First-principles data

## clinoenstatite (MgSiO3) (P21/c), interstitial N
r²SCAN, against HSE06's band edges results
defect donor level below the conduction band edge: 4.95 eV
acceptor transition level relative to the valence band maximum: 3.52 eV
depth ΔE of the deepest defect level from the closer of E$_c$ and E$_v$: 3.21 eV

## trigonal Mg$_{32}$Bi$_{15}$SbO$_{72}$ (P3)
r2SCAN results
computed band gap: 1.89 eV

## rhombohedral MgBa$_2$B$_6$O$_{12}$ (R$\bar{3}$)
r2SCAN results
volume: 11.4 Å³ per atom
measured: volume = 11.57 Å³/atom (293 K, diffraction)

## Bi8MoSb3S16Br4 (P-1)
r²SCAN+rVV10 results
rigidity modulus: 27 GPa
elastic modulus: 67 GPa

## orthorhombic SrLiSb (Pnma)
r2SCAN results
formation energy per atom: -1.14 eV atom⁻¹

## tetragonal Sc$_5$Sb$_4$S (I4/mmm)
r²SCAN+rVV10 results
formation energy per atom: -1.28 eV atom⁻¹

## tetragonal Au$_2$Hf (I4/mmm), compare: elements
PBEsol results
PBEsol equilibrium volume: 17.96 Å³ per atom
energy of formation ΔE$_f$ (GGA-PBEsol): -0.611 eV atom⁻¹
highest PBEsol on-site magnetic moment: 0.00 Bohr magnetons

## orthorhombic ZrLa$_2$O$_5$ (Pnma)
HSE06 results
computed band gap: 5.21 eV